Computed values

1. NiPt2Co [Cmmm, orthorhombic], (010) in-plane biaxial strain of +2%: PET-OMat-S (machine-learned potential) V/N 14 A^3/atom
2. Sc4Ga3BN8 [Pm]: DFT-PBE V/N 12 A^3/atom
3. Sn2Ni2ZrHf [R3m, rhombohedral], [0001] axis strained uniaxially by -2%: DFT-PBE V/N 19 A^3/atom
4. Sn5MgO6 [Cm, monoclinic], P = 5 GPa: r2SCAN+D3(BJ) V/N 15 A^3/atom
5. GdN [Fm-3m, cubic]: DFT-PBEsol V/N 15 A^3/atom; vs experiment: volume 15.62 Å³/atom (diffraction)
6. SnRu4Si3 [R3, rhombohedral]: rSCAN V/N 14 A^3/atom
7. Sr3BaF8 [C2/m, monoclinic]: PET-MAD-S 1.6 (machine-learned potential) V/N 17 A^3/atom
8. AgCdPO4 [Cmcm, orthorhombic], (001) in-plane biaxial strain of -0.5%: DFT-PBEsol V/N 12 A^3/atom
9. BiSbSe3 [Pnma], -3% uniaxial strain along [010]: DFT (LDA) V/N 26 A^3/atom
10. TiMoN [I41md], -1.2% uniaxial strain along [100]: DFT-PBE V/N 12 A^3/atom
11. ZrOHCl [Pmm2], -0.8% biaxial strain in the (001) plane: DFT-PBE V/N 14 A^3/atom
12. Sn2InAg [P-6m2, hexagonal], [11-20] axis strained uniaxially by -3%: PET-OMat-S (machine-learned potential) V/N 27 A^3/atom